Computed values

compound & symmetry & system & functional & remark & result & experimental value \\
\hline
GeSi₇ & Pmm2 & - & GGA-PBE & without LO-TO splitting & highest-frequency Γ mode without LO–TO splitting 494 cm⁻¹ & - \\
HgCdSeTe & P3m1 & - & B3LYP & - & computed band-gap energy 0.00 eV & - \\
NbLaCa₂O₆ & Fm3̄m & - & r²SCAN & - & computed band-gap energy 3.46 eV & - \\
SnSi₅C₆ & P3m1 & -1.5% equibiaxial strain in (0001) & PET-OMat-S (machine-learned potential) & - & volume 11.1 Å3/atom & - \\
cubic perovskite barium titanate & - & +3.6% shear, axes [001] and [110] & GGA-PBEsol & - & energy relative to the unstrained structure 6.318 meV per atom; τ 4.540 GPa & - \\
InAg & P4/mmm & -0.5% equibiaxial strain in (100) & PET-OMat-S (machine-learned potential) & without LO-TO splitting & highest-frequency Γ mode without LO–TO splitting 117 cm⁻¹ & - \\
CsRbGe2I6 & P4/mmm & - & GGA-PBEsol & - & ΔHf -1.00 eV/atom & - \\
SiGeO₄ & Cmmm & - & HSE06@PBE & - & computed band-gap energy 5.37 eV & - \\
L12 FePd₃ & - & +1.2% equibiaxial strain in (001) & MEAM (force field) & - & energy relative to the unstrained structure 1.797 meV per atom; mean in-plane stress (negative in compression) 1.640 GPa & - \\
A7 antimony & - & - & GGA-PBEsol & - & volume 29.9 Å3/atom & volume 30.14 Å³/atom (diffraction) \\
Sn₃Si₂GeS₁₂ & P1 & - & SevenNet-0 (machine-learned potential) & - & volume 25.8 Å3/atom & - \\
CoFe₇ & Im3̄m & -1% equibiaxial strain in (001) & GGA-PBEsol & - & volume 10.8 Å3/atom & - \\
iridium ditelluride & Pa3̄ & - & r2SCAN+rVV10 & doubtful: it includes the strain energy of another functional's geometry & ΔHf -0.28 eV/atom & - \\
HfWTi2Si4 & Pm & +3% biaxial strain in the (010) plane & GGA-PBE & - & average DOS within approximately ±0.2 eV of the Fermi level 0.537 states/eV per atom; energy relative to the unstrained structure 19.07 meV per atom; mean in-plane stress (negative in compression) 6.549 GPa & - \\
α-cristobalite silica & P4₁2₁2 & under 1.5 GPa & r2SCAN+rVV10 & - & hole effective mass mh* harmonically averaged over directions 2.009 m_e & - \\
CuCsClI & P4/mmm & - & PET-OMAD-S (machine-learned potential) & - & G_VRH 6.62 GPa; VRH-averaged elastic modulus E 17.54 GPa; C11 16.23 GPa; C12 13.52 GPa; C13 6.82 GPa; C33 88.11 GPa & - \\